Calculations on Ir2Si in Pnma with MS1 yield an electronic density of states near the Fermi level (within about 0.4 eV) of 0.472 states/eV per atom. With PET-OMat-S (machine-learned potential), we obtain for A15 Nb3Ge a cell volume per atom of 17 Å^3/atom. In the lab, Nb3Ge (Pm-3n) shows a volume of 17.25 Å³/atom (diffraction). With HSE06, we obtain for Bi2Sn2Te3Se3 in Pm, monoclinic (superlattice with 1/1 periodicity) (remark: doubtful: it includes the strain energy of another functional's geometry) a formation energy of -0.3 eV per atom. Calculations on TiTa in P-6m2, hexagonal (superlattice with 1/1 periodicity) with EAM (force field) yield a cell volume per atom of 18 Å^3/atom. With HSE06, we obtain for Au2WTaZr4 in P4/mmm, tetragonal (superlattice with 1/1 periodicity) an electronic density of states near the Fermi level (within about 0.4 eV) of 0.716 states/eV per atom. With WC, we obtain for fluorite-type In2Pt a calculated E_gap of 0.0 eV. Calculations on Hf4Zr3Ti3Rh2 in R-3m (1 + 1 superlattice) with MGGAC yield an electronic density of states near the Fermi level (within about 0.4 eV) of 1.097 states/eV per atom. Calculations on Au2Li in Fd-3m, cubic with PBEsol yield a formation energy of -0.3 eV per atom. With sX-LDA, we obtain for WC-type ZrTe a calculated E_gap of 0.0 eV. With SevenNet-l3i5 (machine-learned potential), we obtain for Ga2Al2Se3STe2 in Cm, monoclinic (superlattice with 1/1 periodicity) a bulk modulus K of 24 GPa. Calculations on Zn4Au4LuYMg2 in P2/m, monoclinic (superlattice with 1/1 periodicity) with LAK yield a calculated E_gap of 0.0 eV. Calculations on GaAgSeS in Pmm2, orthorhombic (superlattice with 3/3 periodicity) with r2SCAN yield a calculated E_gap of 0.6 eV. In experiments on GaAgSeS (alloy, I-42d), the band gap is 2.33 eV (nanostructure, UV-vis absorption edge extrapolation). With EAM (force field), we obtain for PtNiCoFe in Pm, monoclinic (superlattice with 2/2 periodicity) a bulk modulus K of 177 GPa. Calculations on VNbZr2C2N2 in P2/m, monoclinic (superlattice with 2/2 periodicity) with TPSS yield an electronic density of states near the Fermi level (within about 0.4 eV) of 0.425 states/eV per atom. Calculations on Cu3Ni in I4/mmm, tetragonal with PET-OMat-S (machine-learned potential) yield a formation energy of 0.0 eV per atom. With PET-OMAD-S (machine-learned potential), we obtain for ZrHfSi2Se8 in I-4, tetragonal a formation energy of -0.7 eV per atom.